DFT results

Crystal  Space group  System  Method  Remark  Calculated electronic band gap [eV]  observed
Ga₃P₂Bi  P3m1  -  GGA-PBEsol  -  0.00  -
CsLaS₂ (cesium lanthanum sulfide)  R3̄m  -  HSE  -  3.36  -
CuAu-type copper indium disulfide  -  -  HSE  -  1.11  CuInS2 (I-42d): band gap 1.57 eV
YTi₂Fe₃ intermetallic  P4/mmm  -  HSE  -  0.00  -
SrMgZn₂H₄F₄  Cmmm  -  DD-RSH-CAM  -  7.16  -
AlInN₂ (aluminum indium nitride)  Pmn2₁  -  DFT-LDA  -  1.21  Al0.5In0.5N (alloy, wurtzite, P63mc): optical gap 2.56 eV (film, sputtered on sapphire, degenerate n-type 10^20-10^21 cm-3, Burstein-Moss shifted)
Y₅InN₆ (yttrium indium nitride)  P2/m  -  DFT-LDA  -  0.54  -
LiInAs (lithium indium arsenide)  P3̄m1  -  HSE  -  0.49  -
SbBiTeSe₂  Cm  -  ωB97X  -  4.50  SbBiTeSe2 (tetradymite solid solution, R-3m): band gap 0.3 eV (77 K, scanning tunneling spectroscopy)
Mn₂CoZn intermetallic  P4mm  -1.5% biaxial strain in the (100) plane  GGA-PBEsol  doubtful  0.00  -
BaPdCuGa intermetallic  R3m  -  r²SCAN  -  0.00  -
SiGeO₄  Cc  -0.8% biaxial strain in the (001) plane  r²SCAN  -  5.45  -